Computed values

DFT-LDA run on rhombohedral TlBiSeTe(11-20) surface (space group R3m, #160), film 8.7 angstroms in thickness finished: ionisation energy = 4.78 eV
PW91 run on thortveitite-type Lu2Si2O7(1 1 0) surface, film 10.6 angstroms in thickness finished: ionisation energy = 6.55 eV
GGA-PBEsol run on trigonal ordered AlP0.5As0.5(11-20) surface (space group P3m1, #156), film 3.9 angstroms in thickness finished: ionisation energy = 5.86 eV
HSE06 hybrid DFT run on BiSbSe3, 2D sheet finished: ionisation energy = 6.03 eV
GGA-PBEsol run on Mg4CaZnCl12, sheet finished: ionisation energy = 8.03 eV
GGA-PBEsol run on tetragonal Li2PtF6(0 0 1) surface (space group P4_2/mnm, #136), film 13.7 angstroms in thickness finished: ionisation energy = 6.92 eV
GGA-PBEsol run on trigonal In3NP2(11-20) surface (space group P3m1, #156), film 7.9 angstroms in thickness finished: ionisation energy = 5.25 eV
optB86b-vdW run on alpha-SnO, 2D sheet, 1L nanosheet finished: ionisation energy = 5.58 eV [lab value: SnO (P4/nmm): ionisation energy = 4.65 eV (film, p-type, measured in air, photoelectron spectroscopy in air)]
r2SCAN+D3(BJ)-ATM run on Mo3S4Se2 (space group Cm), sheet, 2 layers (remark: doubtful) finished: ionisation energy = 5.94 eV
r2SCAN meta-GGA run on GeSi3 (space group R3m), (11-20) surface, 15.5 Å film, hydrogen-capped finished: ionisation energy = 4.66 eV
GGA-PBE run on rhombohedral ordered PbS0.75Se0.25(11-20) surface (space group R-3m, #166), film 4.2 angstroms in thickness finished: ionisation energy = 4.80 eV
GGA-PBEsol run on SnPb3Se4, 2D sheet (remark: doubtful) finished: ionisation energy = 4.36 eV
PBE0 run on 4H-ZnS(11-20) surface (space group P6_3mc, #186), film 3.8 angstroms in thickness finished: ionisation energy = 7.26 eV [lab value: ZnS (phase not stated): ionisation energy = 7.5 eV]
GGA-PBEsol run on cassiterite (SnO2), (1 0 0) facet, film 11.9 angstroms in thickness finished: ionisation energy = 8.05 eV [lab value: SnO2 (rutile, P42/mnm): ionisation energy = 8.5 eV]
GGA-PBEsol run on BaS, (110) slab, t ≈ 11 Å, outermost Ba atoms replaced with Pb finished: ionisation energy = 5.25 eV
HSE06@PBE run on SnGe4Se2Te3 (space group Cm), (010) surface, 8.2 Å film finished: ionisation energy = 4.82 eV
GGA-PBE run on BiSb3Se3Te3, sheet (remark: doubtful) finished: ionisation energy = 5.05 eV
HSE06 hybrid DFT run on trigonal ordered In0.5Ga0.5As(11-20) surface (space group P3m1, #156), film 8.4 angstroms in thickness finished: ionisation energy = 5.50 eV
GGA-PBEsol run on Al3NPSb (space group Cm), (010) surface, 5.4 Å film finished: ionisation energy = 5.05 eV
PBE+D3(BJ) run on Bi4SSe3Te2 (space group C2/m), sheet, 1 layer finished: ionisation energy = 5.56 eV
rev-vdW-DF2 run on α-GeS, 2D sheet, 1L nanosheet finished: ionisation energy = 5.22 eV [lab value: GeS (orthorhombic (GeS-type, Pnma)): ionisation energy = 5.7 eV (photoemission)]
HSE06@PBE run on GaAlO3, (100) slab, ~12 Å thick, indexed on the ordered crystal's axes, outermost Al replaced by In finished: ionisation energy = 7.81 eV
rev-vdW-DF2 run on orthorhombic ordered GeS0.5Se0.5 (space group Pmc2_1, #26), 2D sheet, 2-layer (remark: doubtful) finished: ionisation energy = 4.77 eV [lab value: GeS0.5Se0.5 (alloy, Pnma): ionisation energy = 5.6 eV (XPS)]
GGA-PBEsol run on Mo3S4Te2, 2D sheet (remark: doubtful) finished: ionisation energy = 4.90 eV
HSE06@PBE run on BN (space group P-6m2), sheet, 1 layer finished: ionisation energy = 6.64 eV
PW91 run on Mg3Br4Cl2, 2D sheet finished: ionisation energy = 7.66 eV
DFT-LDA run on rhombohedral Li2ReCl6 (space group R-3, #148), 2D sheet, 2-layer finished: ionisation energy = 6.38 eV
HSE06 hybrid DFT run on Bi2Se2Te, neutral Se-on-Te antisite in a sheet, 35-atom cell finished: ionisation energy = 6.39 eV
GGA-PBEsol run on TiSiO4 (space group Cmmm), (100) surface, 9.4 Å film finished: ionisation energy = 7.49 eV
DFT-LDA run on monoclinic ordered Hf0.8Zr0.2S2 (space group C2/m, #12), 2D sheet, 2-layer finished: ionisation energy = 6.39 eV
HSE06 hybrid DFT run on MoS2, neutral missing Mo atom (VMo) in a sheet, +1.2% in-plane biaxial strain, 36-atom supercell (remark: doubtful) finished: ionisation energy = 6.15 eV
r2SCAN meta-GGA run on trigonal Tl2TiF6(11-20) surface (space group P-3m1, #164), film 5.9 angstroms in thickness finished: ionisation energy = 7.88 eV